Computed values

At the GGA-PBEsol level, InIrMgTi (No. 216) shows a volume of 16.3 Å³ per atom.
According to PET-OMat-S+D3(BJ) (machine-learned potential), O$_{8}$PbZr$_{3}$ (No. 215) has a volume of 11.6 Å³ per atom.
According to MACE-MPA-0 (machine-learned potential), LaEr2Al (P4/mmm) has a volume of 28.3 Å³ per atom.
According to HSE06, AuNi$_{2}$Sn$_{2}$ (No. 156) (under 6 GPa) has a volume of 16.1 Å³ per atom.
At the HSE06 level, NbPSe (No. 71) shows a volume of 17.2 Å³ per atom. In the lab, it shows a volume of 17.15 Å³/atom (diffraction).
At the LDA level, F$_{2}$Sr$_{2}$Te$_{2}$Zn (No. 115) shows a volume of 22.6 Å³ per atom.
At the rev-vdW-DF2 level, MgSe (P4/nmm) shows a volume of 23.5 Å³ per atom.
According to r²SCAN, ordered Hg$_{0.4}$Zn$_{0.6}$S$_{0.2}$Se$_{0.8}$ (No. 160) (+2.4% biaxial strain parallel to (11$\bar{2}$0)) has a volume of 25.3 Å³ per atom.
According to r²SCAN, Cd$_{2}$Ta$_{2}$O$_{7}$ (cadmium pyrotantalate) (No. 227) has a volume of 12.7 Å³ per atom. Experimentally, Cd2Ta2O7 (Fd-3m) has a volume of 12.71 Å³/atom (diffraction).
At the PET-OMat-S (machine-learned potential) level, chalcopyrite copper gallium telluride (+3% [100] uniaxial strain) shows a volume of 28.5 Å³ per atom.
According to r²SCAN, Cu2ZrP2 (P-3m1) has a volume of 15.4 Å³ per atom.
According to r2SCANh, BrIOSr$_{2}$ (No. 46) (+1.5% biaxial strain parallel to (100)) has a volume of 30.8 Å³ per atom.